Calculated properties

We ran r2SCAN+rVV10 on orthorhombic europium(III) fluoride and found that its magnetic moment per atom is 1.50 μ_B/atom.
When tetragonal RhTi is calculated with r2SCAN+rVV10 (remark: in its own antiferromagnetic order), the magnetic moment per atom is 0.00 μ_B/atom.
We ran r2SCAN0 on NaO$_{6}$Si$_{2}$V (C2/c) (remark: in its own antiferromagnetic order) and found that its magnetic moment per atom is 0.00 μ_B/atom.
We ran r2SCAN on CsOs2O6 (Fd-3m) (remark: in its own antiferromagnetic order) and found that its magnetic moment per atom is 0.00 μ_B/atom.
We ran PBEsol on wolframite-type nickel tungstate (remark: in its own antiferromagnetic order) and found that its magnetic moment per atom is 0.00 μ_B/atom.
Measurements on FePd3 (Pm-3m) find a saturation moment per atom of 1.09 μB (experimental moment per formula unit). When L12 FePd$_{3}$ is calculated with rev-vdW-DF2, the magnetic moment per atom is 1.07 μ_B/atom.
When PrRu4P12 (Im-3) is calculated with r2SCAN+rVV10 (remark: 4f moments left out), the magnetic moment per atom is 0.00 μ_B/atom.
We ran revPBE on Mn$_{2}$Ta (P6$_{3}$/mmc) (remark: in its own antiferromagnetic order) and found that its magnetic moment per atom is 0.00 μ_B/atom.
We ran OFR2 on CoGa$_{3}$ (P4$_{2}$/mnm) and found that its magnetic moment per atom is 0.00 μ_B/atom.
As measured, GdRh2 (Fd-3m) has a saturation moment per atom of 2.343 μB (magnetisation in fields up to 50 kOe). We ran rev-vdW-DF2 on GdRh$_{2}$ (Fd$\bar{3}$m) and found that its magnetic moment per atom is 2.33 μ_B/atom.
In the lab, EuS (Fm-3m) shows a saturation moment per atom of 3.4 μB (extrapolated to 0 K). We ran PBE0 on rocksalt europium sulfide and found that its magnetic moment per atom is 3.50 μ_B/atom.
We ran PBE0 on A15 GeV$_{3}$ (Pm$\bar{3}$n) and found that its magnetic moment per atom is 0.12 μ_B/atom.
We ran vdW-DF3-opt2 on Gd$_{5}$Si$_{3}$ (P6$_{3}$/mcm) and found that its magnetic moment per atom is 4.61 μ_B/atom.
When alpha-cobalt(II) iodide is calculated with AM05 (remark: it relaxed far from the starting structure), the magnetic moment per atom is 0.33 μ_B/atom.
We ran r2SCAN on L21 Cu$_{2}$NiSn and found that its magnetic moment per atom is 0.00 μ_B/atom.
We ran r2SCAN+D3 on Bi3FeMo2O12 (C2/c) (remark: D3 may have made this false; in its own antiferromagnetic order) and found that its magnetic moment per atom is 0.00 μ_B/atom.